{"compound": "face-centered tetragonal indium(110) surface", "system": "In-terminated, with In beneath", "method": "r²SCAN", "electron work function [eV]": 4.03, "observed": "In (I4/mmm): work function = 4.12 eV"}
{"compound": "Er₂Rh₃Si(011̄2) surface", "space_group": "R3̄m", "system": "Er-terminated, with 2 Rh beneath", "method": "r²SCAN", "electron work function [eV]": 3.30}
{"compound": "Ta₄Fe₄Si₇(101) surface", "space_group": "I4/mmm", "system": "Ta₂Si₂-terminated, with 2 Fe beneath", "method": "r²SCAN", "electron work function [eV]": 4.22}
{"compound": "Nb₉Ni₄Ge(101) surface", "space_group": "I4/mcm", "system": "terminated by a half-occupied layer of Nb, with Ni, Nb, Nb, NbGe, Nb, Nb, Ni, 2 Nb, 2 Ni, 2 Nb, Ni, Nb, Nb, NbGe, Nb, Nb, Ni, 2 Nb and 2 Ni beneath", "method": "r²SCAN", "electron work function [eV]": 3.92}
{"compound": "LaZn2", "space_group": "Imma", "system": "(101) surface, ending in 2 Zn over 2 Zn", "method": "r²SCAN", "electron work function [eV]": 3.77}
{"compound": "VO2(B)", "space_group": "C2/m", "system": "(100) surface, ending in O over V and 2 O", "method": "r²SCAN", "electron work function [eV]": 5.22, "observed": "VO2 (P21/c): work function = 4.81 eV"}
{"compound": "Ca₆Ga₂O(001) surface", "space_group": "P2₁/c", "system": "terminated by 2 Ca, with O beneath", "method": "r²SCAN", "electron work function [eV]": 3.02}
{"compound": "Ca₅Zn₃(110) surface", "space_group": "I4/mcm", "system": "Zn-terminated, with 2 Ca beneath", "method": "r²SCAN", "electron work function [eV]": 3.17}
{"compound": "TiCuGe2", "space_group": "P4/nmm", "system": "(001) surface, ending in 2 Ge over Ti", "method": "r²SCAN", "electron work function [eV]": 4.94}
{"compound": "InIrO4", "space_group": "P21/c", "system": "(001) surface, ending in O over O and InIr", "method": "r²SCAN", "electron work function [eV]": 5.92}
{"compound": "YPd₂Ge₂(001) surface", "space_group": "I4/mmm", "system": "Ge-terminated, with 2 Pd beneath", "method": "r²SCAN", "electron work function [eV]": 4.47}
{"compound": "GeAsTe3", "space_group": "P21/m", "system": "(001) surface, ending in As over Te", "method": "r2SCAN+rVV10", "electron work function [eV]": 4.24}
{"compound": "Zr₃Ge(001) surface", "space_group": "P4₂/n", "system": "Zr-terminated, with Zr and ZrGe beneath", "method": "r²SCAN", "electron work function [eV]": 3.28}
{"compound": "MoRu₆Al₅(011) surface", "space_group": "Immm", "system": "Ru-terminated, with Al, Ru, Al, Ru and Mo beneath", "method": "r²SCAN", "electron work function [eV]": 4.11}
{"compound": "palladium selenate(021) surface", "space_group": "C2/c", "system": "O-terminated, with a half-occupied layer of Pd and Se beneath", "method": "r²SCAN", "electron work function [eV]": 7.28}
{"compound": "Sc4PdAg3", "space_group": "P4/mmm", "system": "(100) surface, ending in 4 Sc over PdAg3", "method": "r²SCAN", "electron work function [eV]": 3.36}
{"compound": "Cu₃(AsF₆)F₆(100) surface", "space_group": "Im3̄m", "system": "terminated by a half-occupied layer of F, with F beneath", "method": "r²SCAN", "electron work function [eV]": 8.63}
{"compound": "SrAuZn3", "space_group": "I4mm", "system": "(101) surface, ending in half a plane of Sr over Zn and Zn", "method": "r²SCAN", "electron work function [eV]": 2.91}
{"compound": "Sc₃C₄(100) surface", "space_group": "P4/mnc", "system": "terminated by C (out of ScC₃), with 2 Sc, ScC₂ (out of ScC₃) and 2 C beneath", "method": "r²SCAN", "electron work function [eV]": 2.64}
{"compound": "L12 trinickel silicide(100) surface", "system": "NiSi-terminated, with 2 Ni beneath", "method": "r²SCAN", "electron work function [eV]": 4.47}
{"compound": "Y₂MgSi₂(110) surface", "space_group": "P4/mbm", "system": "terminated by 2 Mg, with Y beneath", "method": "r²SCAN", "electron work function [eV]": 3.69}
{"compound": "V₄GaAlN₂(101̄1) surface", "space_group": "P6̄m2", "system": "terminated by a half-occupied layer of N, with Al beneath", "method": "r²SCAN", "electron work function [eV]": 4.22}
{"compound": "bilayer ruthenate Ca₃Ru₂O₇(001) surface", "system": "terminated by 2 O, with Ca beneath", "method": "r²SCAN", "electron work function [eV]": 4.21}
{"compound": "MgCo₆P₄(101̄0) surface", "space_group": "P6̄m2", "system": "Co-terminated, with 2 P beneath", "method": "r²SCAN", "electron work function [eV]": 4.85}
{"compound": "GdPdSb(101̄0) surface", "space_group": "P6₃mc", "system": "PdSb-terminated, with 2 Gd beneath", "method": "r²SCAN", "electron work function [eV]": 4.43}
{"compound": "Cu2AlSe2S", "space_group": "Cc", "system": "(001) surface, ending in Se2S over CuAl", "method": "r²SCAN", "electron work function [eV]": 6.29}
{"compound": "Zr₅Sn₃S(0001) surface", "space_group": "P6₃/mcm", "system": "Zr₃Sn₃-terminated, with Zr₂S beneath", "method": "r²SCAN", "electron work function [eV]": 3.91}
{"compound": "SrRhTeO₆(101̄0) surface", "space_group": "P312", "system": "terminated by a half-occupied layer of SrO₂, with Te beneath", "method": "r²SCAN", "electron work function [eV]": 4.77}
{"compound": "CeCuAl₃(112) surface", "space_group": "I4mm", "system": "Cu-terminated, with CeAl₂ beneath", "method": "r²SCAN", "electron work function [eV]": 3.81}
{"compound": "CoNb₄S₈(101̄0) surface", "space_group": "P6₃/mmc", "system": "terminated by 2 Nb, with 4 S beneath", "method": "r²SCAN", "electron work function [eV]": 4.21}
{"compound": "SmPdAl(101) surface", "space_group": "Pnma", "system": "Sm-terminated, with Pd beneath", "method": "r²SCAN", "electron work function [eV]": 2.87}
{"compound": "Pr₃Mn₄Sn₄(011) surface", "space_group": "Immm", "system": "Pr-terminated, with Mn and Sn beneath", "method": "r²SCAN", "electron work function [eV]": 3.20}